Calculated properties

| Compound | Space group | Case | expt. | Theory | Remark | Result |
|---|---|---|---|---|---|---|
| trigonal Al2B2N3As | P3m1, #156 | - | - | rev-vdW-DF2 | - | electronic DOS in a window of about ±0.2 eV centered on the Fermi energy 0.078 states/eV per atom |
| orthorhombic MgAgCu | Imma, #74 | - | - | GGA-PBEsol | - | electronic DOS in a window of about ±0.2 eV centered on the Fermi energy 0.392 states/eV per atom |
| orthorhombic FeCo3 | Pmm2, #25 | +1% equibiaxial strain in (001), other strain components zero | - | rev-vdW-DF2 | - | electronic DOS in a window of about ±0.2 eV centered on the Fermi energy 1.159 states/eV per atom; average electron speed at the Fermi level 2.184 10⁵ m/s; spin polarization P close to the Fermi level -58.26 %; maximum local spin moment 2.401 Bohr magnetons; strain energy 3.224 meV atom⁻¹; average in-plane normal stress (+ tensile, − compressive) 4.483 GPa |
| orthorhombic VNbO4 | Cmmm, #65 | +1% (001) biaxial strain | - | MS2 | - | electronic DOS in a window of about ±0.2 eV centered on the Fermi energy 0.306 states/eV per atom; spin polarization P close to the Fermi level 69.65 %; maximum local spin moment 1.611 Bohr magnetons |
| cubic TiRhPdSn | F-43m, #216 | pressure: 15 GPa | - | rev-vdW-DF2 | - | electronic DOS in a window of about ±0.2 eV centered on the Fermi energy 0.833 states/eV per atom; average electron speed at the Fermi level 2.594 10⁵ m/s |
| hexagonal CrNiAs | P-62m, #189 | - | ordered moment = 1.25 μB (powder, for Cr, neutron diffraction) | DFT-LDA | - | electronic DOS in a window of about ±0.2 eV centered on the Fermi energy 0.939 states/eV per atom; spin polarization P close to the Fermi level -16.30 %; maximum local spin moment 1.192 Bohr magnetons |
| trigonal Ru3CoAl6 | P3m1, #156 | - | - | PW91 | - | electronic DOS in a window of about ±0.2 eV centered on the Fermi energy 0.503 states/eV per atom |
| tetragonal Hf2Si2PI | P4mm, #99 | - | - | GGA-PBE | doubtful | electronic DOS in a window of about ±0.2 eV centered on the Fermi energy 0.197 states/eV per atom |
| RhPt2Te6 | C2/m | - | - | WC | - | electronic DOS in a window of about ±0.2 eV centered on the Fermi energy 0.250 states/eV per atom |
| cubic ordered Si0.5Sn0.5 | Fm-3m, #225 | - | - | revTPSS | - | electronic DOS in a window of about ±0.2 eV centered on the Fermi energy 0.527 states/eV per atom; average electron speed at the Fermi level 12.95 10⁵ m/s |
| hexagonal Ru9Rh | P-6m2, #187 | - | - | DFT-LDA | - | electronic DOS in a window of about ±0.2 eV centered on the Fermi energy 0.853 states/eV per atom |
| TiSi2TaC4 | P3m1 | +1.6% biaxial strain in the (11-20) plane | - | BLYP | - | electronic DOS in a window of about ±0.2 eV centered on the Fermi energy 0.310 states/eV per atom |
| cubic TaGe | F-43m, #216 | - | - | RPBE+SOC | - | electronic DOS in a window of about ±0.2 eV centered on the Fermi energy 0.824 states/eV per atom; average electron speed at the Fermi level 3.642 10⁵ m/s |
| tetragonal molybdenum mononitride (MoN) | I4/mmm, #139 | - | - | optB86b-vdW | doubtful: the k-mesh, or the interpolation on it, may be too coarse | electronic DOS in a window of about ±0.2 eV centered on the Fermi energy 0.457 states/eV per atom |
| monoclinic CoNi3Ge2Si2 | Pm, #6 | - | - | r2SCAN+rVV10 | - | electronic DOS in a window of about ±0.2 eV centered on the Fermi energy 0.284 states/eV per atom |
| CrB-type HfAl | - | pressure: 5 GPa | - | GGA-PBE | - | electronic DOS in a window of about ±0.2 eV centered on the Fermi energy 0.539 states/eV per atom; average electron speed at the Fermi level 4.977 10⁵ m/s |
| hexagonal CrHI | P63/mmc, #194 | lattice parameters set to VHI values | - | GGA-PBEsol | - | electronic DOS in a window of about ±0.2 eV centered on the Fermi energy 0.244 states/eV per atom; spin polarization P close to the Fermi level 100 %; maximum local spin moment 3.780 Bohr magnetons |
| tetragonal TaWC2 | P4/mmm, #123 | -1.5% (001) biaxial strain | - | GGA-PBE | - | electronic DOS in a window of about ±0.2 eV centered on the Fermi energy 0.389 states/eV per atom; average electron speed at the Fermi level 8.419 10⁵ m/s |
| Co2Pt2PdNi | C2/m | +1% biaxial strain in the (001) plane | - | GGA-PBE | - | electronic DOS in a window of about ±0.2 eV centered on the Fermi energy 1.111 states/eV per atom; spin polarization P close to the Fermi level -60.89 %; maximum local spin moment 1.947 Bohr magnetons; strain energy 2.634 meV atom⁻¹; average in-plane normal stress (+ tensile, − compressive) 3.129 GPa |
| cubic MgCNi3 | Pm-3m, #221 | pressure: 12 GPa | MgCNi3 (Pm-3m) at ambient pressure: plasma energy = 2.11 eV (polycrystal, 300 K, Drude-Lorentz fit to infrared conductivity) | GGA-PBE | - | electronic DOS in a window of about ±0.2 eV centered on the Fermi energy 0.850 states/eV per atom; intraband plasma frequency ωp (isotropic average) 3.441 eV; product of resistivity and electron mean free path, averaged over directions 10.81 10⁻¹⁶ Ω m² |
| rhombohedral Nb3Mo3PtAl | R3, #146 | +2% uniaxial deformation along [0001] | - | GGA-PBE | - | electronic DOS in a window of about ±0.2 eV centered on the Fermi energy 1.274 states/eV per atom; strain energy 3.714 meV atom⁻¹; applied uniaxial stress (σ > 0 for tension) 3.564 GPa |
| cubic La2RuAlO6 | Fm-3m, #225 | - | - | GGA-PBE | - | electronic DOS in a window of about ±0.2 eV centered on the Fermi energy 0.349 states/eV per atom; spin polarization P close to the Fermi level -55.60 %; maximum local spin moment 0.651 Bohr magnetons |
| cubic Cr6Cu2CN | Fm-3m, #225 | +3.6% equibiaxial strain in (111), other strain components zero | - | DFT-LDA | - | electronic DOS in a window of about ±0.2 eV centered on the Fermi energy 1.459 states/eV per atom |
| trigonal Sn3Ge2Pb | P3m1, #156 | - | - | revPBE | - | electronic DOS in a window of about ±0.2 eV centered on the Fermi energy 0.203 states/eV per atom |